When Sn2CrTe2F2 (P-4m2) (+3% biaxial strain in the (001) plane) is calculated with r²SCAN (remark: not the ground state), the magnetic moment is 0.00 μB per atom.
Experimentally, unstrained Zr0.5Ti0.5O2 (alloy, Pbcn) has a band gap of 3.65 eV (diffuse reflectance at room temperature). We ran evGW0@r2SCAN on tetragonal ordered Zr₀.₅Ti₀.₅O₂ (P-42₁m, tetragonal) (under uniaxial strain of +2% in the [001] direction, other dimensions fixed) and found that its calculated band gap is 4.23 eV.